Relaxed structures from a DFT study of Bi on Ti's site in Pb2ZrTiO6 (R3m)

They can include metastable forms and reference structures, such as a clean host or a free molecule. Learned potentials proposed many of the starting structures, and made any amorphous part.

A periodic cell (BiO36Pb12Ti5Zr6, net moment 1 μB), relaxed in DD-RSH-CAM with forces of up to 0.11 eV/Å left:
60
Lattice="5.7339 -6.621 -4.7477 -2.867 8.2762 -4.7477 5.7339 6.621 4.7477" pbc="T T T"
O 4.194 2.488 -7.786
Bi 2.88 1.638 -6.27
O 5.802 -1.718 -5.295
O 4.557 0.744 -5.314
O 2.789 3.55 -5.316
O 4.304 5.846 -5.298
O 7.164 5.769 -5.34
O 1.416 5.888 -5.285
Pb 5.827 3.28 -4.699
Pb 0.025 3.364 -4.686
Pb 2.852 8.244 -4.712
Zr 8.622 4.912 -3.881
Zr 5.74 -0.028 -3.822
Zr 2.91 4.966 -3.83
O 8.643 6.679 -3.02
O 7.175 8.979 -3.007
O 4.211 -0.908 -2.867
O 7.262 -0.928 -2.86
O 5.824 1.732 -2.875
O 1.347 4.128 -2.879
O 4.4 4.055 -2.863
O 7.085 4.084 -2.873
O 2.87 6.731 -2.854
O 1.486 9.002 -2.868
O 4.195 9.046 -2.866
Pb 5.771 -3.178 -2.384
Pb 2.801 1.642 -2.367
Pb 8.543 1.627 -2.389
Pb 0.166 6.549 -2.374
Pb 5.66 6.563 -2.378
Ti 2.873 -1.659 -1.476
Ti 8.615 -1.664 -1.476
Ti -0.016 3.293 -1.468
Ti 5.714 3.294 -1.48
Ti 2.886 8.259 -1.469
O 2.817 -0.002 -0.628
O 8.577 0.007 -0.617
O 4.306 2.411 -0.611
O 1.461 2.468 -0.635
O 7.174 2.493 -0.582
O 10.052 2.472 -0.579
O 5.66 4.878 -0.551
O 7.002 7.226 -0.566
O 4.274 7.412 -0.564
O 2.831 9.901 -0.565
O 4.323 12.338 -0.603
O 1.521 7.383 -0.546
Pb 2.834 4.973 0.026
Pb 8.552 4.915 0.063
Zr 8.549 1.647 0.868
Zr 2.914 1.673 0.874
Zr 5.692 6.607 0.922
O 2.85 3.39 1.881
O 8.603 3.392 1.862
O 4.181 5.71 1.89
O 7.204 5.674 1.876
O 5.774 8.358 1.874
O 4.407 10.683 1.873
Pb 5.76 3.349 2.359
Pb 5.731 6.634 4.657

A periodic cell (BiO36Pb12Ti5Zr6, charge -1), relaxed in DD-RSH-CAM with forces of up to 0.15 eV/Å left:
60
Lattice="5.7339 -6.621 -4.7477 -2.867 8.2762 -4.7477 5.7339 6.621 4.7477" pbc="T T T"
O 4.104 2.63 -7.829
Bi 2.885 1.641 -6.219
O 5.781 -1.73 -5.269
O 4.742 0.813 -5.327
O 2.645 3.715 -5.34
O 7.192 5.817 -5.331
O 4.328 5.854 -5.275
O 1.406 6.024 -5.235
Pb 5.864 3.225 -4.713
Pb 0.046 3.429 -4.695
Pb 2.826 8.245 -4.712
Zr 8.626 4.914 -3.875
Zr 5.729 -0.054 -3.822
Zr 2.934 4.979 -3.825
O 8.763 6.68 -3.052
O 7.057 8.837 -3.029
O 7.269 -0.947 -2.856
O 4.159 -0.834 -2.859
O 5.927 1.726 -2.888
O 4.37 3.973 -2.874
O 1.334 4.178 -2.878
O 7.056 4.156 -2.851
O 1.419 8.953 -2.866
O 4.145 9.124 -2.87
O 2.919 6.766 -2.85
Pb 5.739 -3.201 -2.391
Pb 8.514 1.587 -2.395
Pb 2.785 1.663 -2.363
Pb 0.195 6.584 -2.38
Pb 5.722 6.578 -2.405
Ti 8.599 -1.659 -1.481
Ti 2.865 -1.646 -1.47
Ti -0.021 3.307 -1.466
Ti 5.697 3.294 -1.48
Ti 2.917 8.246 -1.464
O 1.504 2.535 -0.654
O 2.709 0.018 -0.635
O 8.527 0.027 -0.631
O 4.323 2.324 -0.629
O 10.097 2.432 -0.558
O 7.193 2.542 -0.575
O 7.01 6.952 -0.576
O 4.334 7.466 -0.571
O 4.349 12.275 -0.603
O 5.535 4.8 -0.508
O 1.618 7.329 -0.524
O 2.769 9.898 -0.549
Pb 8.499 4.91 0.046
Pb 2.849 4.987 0.018
Zr 2.888 1.685 0.871
Zr 8.54 1.658 0.867
Zr 5.69 6.617 0.916
O 2.899 3.399 1.885
O 8.704 3.381 1.895
O 7.158 5.58 1.873
O 4.154 5.748 1.885
O 5.853 8.357 1.869
O 4.397 10.643 1.878
Pb 5.738 3.363 2.361
Pb 5.707 6.633 4.672

A periodic cell (BiO36Pb12Ti5Zr6, atomic moments summing to 0.9 μB), relaxed in r2SCAN:
60
Lattice="5.7339 -6.621 -4.7477 -2.867 8.2762 -4.7477 5.7339 6.621 4.7477" pbc="T T T"
O 4.451 2.092 -7.754
O 1.699 2.768 -7.774
Bi 2.858 1.645 -6.288
O 4.343 0.394 -5.314
O 3.194 3.549 -5.314
O 7.07 5.578 -5.327
O 1.366 5.725 -5.254
O 5.986 -1.75 -5.229
O 4.266 6.019 -5.204
Pb 5.756 3.375 -4.789
Zr 8.597 4.928 -3.884
Zr 5.777 -0.002 -3.841
Zr 2.844 4.964 -3.847
O 8.226 6.693 -3.015
O 4.317 -1.056 -2.86
O 1.646 9.214 -2.853
O 7.359 -0.777 -2.828
O 1.587 -0.729 -2.831
O 5.544 1.725 -2.839
O 1.425 3.925 -2.843
O 7.166 3.918 -2.833
O 4.463 4.226 -2.834
O -1.282 4.283 -2.809
O 2.739 6.736 -2.832
O 4.374 8.889 -2.788
Pb 5.747 -3.205 -2.51
Pb 8.639 1.667 -2.458
Pb 0.06 6.548 -2.484
Pb 5.596 6.575 -2.481
Pb 2.92 1.628 -2.422
Ti 2.879 -1.667 -1.494
Ti 8.594 -1.661 -1.472
Ti 0.02 3.301 -1.475
Ti 5.743 3.316 -1.491
Ti 2.852 8.244 -1.47
O 3.081 0.012 -0.612
O 8.803 0.011 -0.554
O 1.341 2.28 -0.555
O 4.221 2.588 -0.569
O 9.93 2.67 -0.572
O 7.075 2.355 -0.528
O 5.83 4.923 -0.515
O 4.11 7.259 -0.477
O 1.359 7.565 -0.539
O 6.782 7.609 -0.55
O 3.047 9.905 -0.518
O 4.243 12.544 -0.528
Pb 5.731 -0.031 -0.062
Pb 8.65 4.895 -0.044
Pb 2.873 4.967 -0.048
Pb 5.646 9.899 -0.031
Zr 2.919 1.659 0.864
Zr 8.56 1.662 0.86
Zr 5.714 6.581 0.914
O 2.653 3.351 1.926
O 8.438 3.405 1.909
O 4.296 5.538 1.929
O 5.471 8.363 1.902
Pb 5.732 3.313 2.288
Pb 5.733 6.627 4.551
